Task: estimate the rVV10 result for TiMoReS6 (space group P3m1, #156) (at 2 GPa).
Answer: net magnetic moment μ 0.1 μB/atom

Task: estimate the DFT (LDA) result for Mg2NiO3 (space group Immm, #71).
Answer: net magnetic moment μ 0.0 μB/atom

Task: estimate the rMS-RPBEl result for Co3Ni7 (space group Amm2, #38) (+1% uniaxial strain along [100]).
Answer: net magnetic moment μ 1.0 μB/atom

Task: estimate the WC result for TbOF (space group Cmme).
Answer: net magnetic moment μ 0.0 μB/atom

Q: What does DFT-PBEsol give for MnFePd2Ni4 (space group P4/mmm, #123) (+1% biaxial strain in the (001) plane, other dimensions held)?
A: The net magnetic moment μ is 1.2 μB/atom.

Task: estimate the DFT-HSE06 result for UFe4C4 (space group I4/m, #87).
Answer: net magnetic moment μ 1.3 μB/atom

Q: What does SCAN+rVV10 give for HfV2SnS8 (space group P2/m) (spins ferromagnetic)?
A: The net magnetic moment μ is 0.2 μB/atom.

Q: What does MS-PBEl give for SrReTeO6 (space group P312, #149)?
A: The net magnetic moment μ is 0.1 μB/atom.

Task: estimate the DFT-PBEsol result for MgMoF6 (space group P-31c) (+1.6% biaxial strain in the (0001) plane, other dimensions held).
Answer: net magnetic moment μ 0.2 μB/atom

Task: estimate the vdW-DF-cx result for BaFeCoO6 (space group P312, #149) (at 1.5 GPa).
Answer: net magnetic moment μ 0.5 μB/atom

Measurements on Fe3Sn (P63/mmc) find a net moment of 1.7 μB/atom (at 2 K, by SQUID magnetometry, on a single crystal).
Task: estimate the HISS result for Fe3Sn (space group P6_3/mmc, #194) (+0.5% uniaxial strain along [1-100]) (remark: doubtful: the cells may be in different spin or electronic states, so their differences needn't come from the stated change).
Answer: net magnetic moment μ 2.1 μB/atom

Task: estimate the DFT-PBEsol result for ErP (space group Fm-3m, #225) (+1.2% biaxial strain in the (110) plane) (remark: not the ground state).
Answer: net magnetic moment μ 1.4 μB/atom

Q: What does optPBE-vdW give for U4Te3O4 (space group I4/mmm, #139)?
A: The net magnetic moment μ is 0.9 μB/atom.

Q: What does DFT-PBEsol give for PuZn2 (space group P6/mmm)?
A: The net magnetic moment μ is 1.8 μB/atom.

Q: What does DFT (LDA) give for PbReF6 (space group R-3, #148)?
A: The net magnetic moment μ is 0.4 μB/atom.

Q: What does DFT-PBEsol give for TiV3Co8 (space group P-4m2, #115) (on the lattice of TiV3Cr8)?
A: The net magnetic moment μ is 0.6 μB/atom.